First-principles data

Q: What does r2SCAN meta-GGA give for Te3 W1 in P2₁/m?
A: The DOS within ~0.4 eV of EF is 0.388 states/eV per atom.

Q: What does HISS give for a neutral vacant Ti site (Va(Ti)) in Sn1 Ti1 V2 in P4₂/mmc (cell size N_atoms = 32)?
A: The DOS within ~0.4 eV of EF is 0.711 states/eV per atom.

Q: What does r2SCAN meta-GGA give for the (101) surface of YAu4Sn in P4/mmm (13.5 Å film)?
A: The E_vac − EF is 4.54 eV.

Task: estimate the HSE06 hybrid DFT result for a (001)-oriented surface of O4 Sb1 Sc1 in P2₁/c (film 5.3 angstroms in thickness).
Answer: average nearest-neighbor distance ⟨dNN⟩ 1.925 Å, height difference between the highest and lowest nuclei in the film 4.236 Å and closest atom–atom distance 1.880 Å

Q: What does HSE06 hybrid DFT give for the neutral Ta self-interstitial (Taᵢ) in Ni5 Ta2 in C2/c (Ni-rich case, periodic cell with 28 atoms) (remark: doubtful: it includes the strain energy of another functional's geometry)?
A: The energy of formation is 5.45 eV.

Q: What does r2SCAN meta-GGA give for a (101̄0)-oriented surface of Ga1 O1 Sc3 in P6₃/mmc (film 10.5 angstroms in thickness)?
A: The E_vac − EF is 3.97 eV.

Q: What does r²SCAN+SOC give for Ba1 Ga5 Ir1 Rh1 in C2/m (remark: doubtful: it includes the strain energy of another functional's geometry)?
A: The mixing enthalpy with respect to Immm BaIr₂Ga₅ and Immm BaRh₂Ga₅ is -1.589 meV/atom.

Task: estimate the r2SCAN meta-GGA result for Ni1 Pt3 in R3̄m.
Answer: lattice parameter along the a axis 2.735 Å, unit cell dimension c 26.73 Å, density ρ 18.53 g/cc, average nearest-neighbor distance ⟨dNN⟩ 2.625 Å and closest atom–atom distance 2.588 Å

Q: What does rVV10 give for Ru substituting for In in β-InSe in P63/mmc (1 in 16)?
A: The total spin magnetic moment of the cell is 0.917 μ_B and the highest spin magnetic moment among all atomic sites is 0.479 μ_B.

Task: estimate the rev-vdW-DF2 result for a (101̄0)-oriented surface of In3 Pt1 Sn2 Y3 in P6̄2m (film 6.5 angstroms in thickness).
Answer: DOS within ~0.2 eV of EF 0.507 states/eV per atom

Q: What does HSE06 hybrid DFT give for the (110) surface of Sc5MnCu4 in P4/mmm (9.0 Å film) (remark: doubtful: it includes the strain energy of another functional's geometry)?
A: The surface energy σ is 1.30 J/m^2.

Task: estimate the rVV10 result for Mg1 Mo1 O4 in C2/c.
Answer: shear modulus (VRH average) 40.70 GPa, polycrystalline Young's modulus (Hill) 99.32 GPa and Poisson's ratio (Voigt–Reuss–Hill average) 0.220

Q: What does r2SCAN meta-GGA give for Nb1 Zn3 Zr4 in P4/mmm?
A: The elastic constant C33 is 135.7 GPa, the elastic constant C44 is 63.75 GPa and the Poisson's ratio (Voigt–Reuss–Hill average) is 0.348.

Q: What does DFT (PBEsol) give for the (010) surface of V2IrTe6 in C2/m (7.9 Å film)?
A: The average nearest-neighbor distance ⟨dNN⟩ is 2.551 Å, the height difference between the highest and lowest nuclei in the film is 6.555 Å and the closest atom–atom distance is 2.499 Å.

Q: What does HSE06 hybrid DFT give for Mo replacing W (Mo(W)) (site 1 of 4) in S1 Te7 W4 in P1 (1 out of 8) (remark: doubtful: it includes the strain energy of another functional's geometry)?
A: The substitution energy is -0.56 eV.

Q: What does rSCAN give for Br6 Cs1 Mn2 Rb1 in P6̄m2 (remark: not the ground state)?
A: The highest spin magnetic moment among all atomic sites is 4.396 μ_B.

Q: What does PBEsol+DMFT give for Cu replacing Ni (Cu(Ni)) in As1 Mg2 Ni3 in R3̄m (1 out of 12)?
A: The largest paramagnetic-state d-shell local moment at long times is 0.059 μ_B and the largest instantaneous d-shell magnetic moment is 0.938 μ_B.

Q: What does HSE06 hybrid DFT give for a (110)-oriented surface of Ni3 Se4 Te2 in C2/m (film 10.8 angstroms in thickness) (remark: doubtful: it includes the strain energy of another functional's geometry)?
A: The surface energy σ is 0.69 J/m^2.

Task: estimate the SevenNet-0 (machine-learned potential) result for Mg1 Mn4 Se6 Zn1 in Amm2.
Answer: E_f -0.54 eV atom⁻¹

Task: estimate the SevenNet-0 (machine-learned potential) result for a neutral vacant Se site (Va(Se)) in Pb4 S2 Se1 Te1 in P1̄ (32-atom host supercell, chemical potentials taken from the elemental phases).
Answer: energy of formation 1.41 eV

Q: What does DFT (PBEsol) give for a (010)-oriented surface of O4 Si1 Ti1 in Cmmm (film 12.6 angstroms in thickness)?
A: The ionisation energy is 7.69 eV.

Q: What does vdW-DF2 give for vacancy-ordered double perovskite Cs₂TeBr₆?
A: The theoretical maximum gap around the Fermi energy is 1.822 eV and the theoretical highest occupied to lowest unoccupied eigenvalue gap is 1.822 eV.
When Cs2TeBr6 (Fm-3m) is measured, the optical gap is 2.68 eV (powder, UV-visible absorption).

Q: What does DFT (PBEsol) give for Zr2Ti2CrN5 in I4/mmm?
A: The DOS within ~0.4 eV of EF is 0.396 states/eV per atom, the spin polarization near the Fermi level is 0.03 % and the highest spin magnetic moment among all atomic sites is 2.332 μ_B.

Task: estimate the HSE12s result for Ba2 Ga5 In1 Sr3 in P6̄m2.
Answer: DOS within ~0.4 eV of EF 0.547 states/eV per atom

Q: What does HSE06 hybrid DFT give for Pb replacing Cu (Pb(Cu)) in Cu2 Ge1 Se1 Te2 in Cm (1 out of 12)?
A: The theoretical highest occupied to lowest unoccupied eigenvalue gap is 0.000 eV.

Q: What does HSE06 hybrid DFT give for a neutral Ba vacancy (next to 8 Ba, 5 Ga and 2 Ge) in Ba4Ga3Ge in Pmm2 (32-atom cell, from the pure elements) (remark: doubtful: it includes the strain energy of another functional's geometry)?
A: The energy of formation is 1.86 eV.

Task: estimate the HSE06 hybrid DFT result for Mo7 N8 Ti1 in P6̄m2.
Answer: E_f -0.54 eV atom⁻¹

Task: estimate the MS-B86bl result for Ta substituting for Ti (site 1 of 2) in Ti4AlSiC2 in P-6m2 (1 in 16) (remark: doubtful: it includes the strain energy of another functional's geometry).
Answer: substitution energy 0.33 eV

Task: estimate the r2SCAN meta-GGA result for a neutral vacant Mg site (Va(Mg)) in Ga1 Mg1 Pt2 in I4/mmm (cell size N_atoms = 32).
Answer: average outward displacement of the defect's nearest neighbors -0.057 Å and largest host-atom relaxation distance 0.143 Å

Q: What does r2SCAN meta-GGA give for neutral interstitial H (Hᵢ) in In1 O1 Y3 in P6₃/mmc (30-atom host supercell, chemical potentials taken from the elemental phases)?
A: The energy of formation is -0.99 eV.

Task: estimate the DFT (PBEsol) result for a neutral Ni-on-Ge antisite defect (Ni(Ge)) in Heusler LiNi₂Ge (32-atom host supercell, chemical potentials taken from the elemental phases).
Answer: energy of formation 1.82 eV

Q: What does DFT (PBEsol) give for Ag2 As1 P1 Rb4 in Amm2?
A: The me* is 0.42 m0.